DFT results

Formula & Space group & Case & Method & Remark & Highest Γ-point phonon frequency [cm⁻¹] & expt. \\
\hline
Mg$_3$CdO$_4$ & P$\bar{6}$m2 & - & SevenNet-l3i5 (machine-learned potential) & without LO-TO splitting & 564 & - \\
MgB$_2$C$_2$ & I4/mcm & - & PET-OMAD-S (machine-learned potential) & without LO-TO splitting & 1423 & - \\
InGaAl2N4 & P-42m & at 2.5 GPa & DFT-r2SCAN & without LO-TO splitting & 702 & - \\
MgBi$_2$O$_6$ & C2/m & - & HISS+SOC & without LO-TO splitting & 749 & - \\
wurtzite BeS & P6$_3$mc & biaxially strained by -0.75% in the (11$\bar{2}$0) plane & SevenNet-l3i5+D3(BJ) (machine-learned potential) & without LO-TO splitting & 569 & - \\
MgScCu$_4$ & F$\bar{4}$3m & uniaxial [111] strain of +1% & DFT-r2SCAN & without LO-TO splitting & 297 & - \\
Hf$_2$C & P$\bar{3}$1m & in the unit cell of Nb$_2$C & PET-OMAD-S (machine-learned potential) & without LO-TO splitting & 696 & - \\
K2NiF4-type Ca2SiO4 & I4/mmm & +0.8% uniaxial strain along [110] & DFT-PBEsol & without LO-TO splitting & 726 & - \\
CdPbSn2S3Se & Pm & on the lattice of PbGeSn2S3Se & PET-OMAD-S (machine-learned potential) & without LO-TO splitting & 234 & - \\
BiSbO$_4$ & I4$_1$/a & - & SG4 & without LO-TO splitting & 690 & BiSbO4 (C2/c): highest zone-centre phonon 783 cm⁻¹ (powder, Raman) \\
ZrPd$_3$ & Pm$\bar{3}$m & - & EAM (force field) & without LO-TO splitting & 211 & - \\
TaCuRhZn & I-4m2 & - & DFT-PBEsol & without LO-TO splitting & 205 & - \\